Calculated properties

* rock-salt VN in Fm-3m: DFT (PBE) formation energy -1.00 eV atom⁻¹ [experiment: formation enthalpy -217.2 kJ/mol (298 K)]
* Ag in Fm-3m: DFT (PBE) (remark: doubtful) mean atomic volume 17.8 A^3/atom [experiment: volume 17.06 Å³/atom (diffraction)]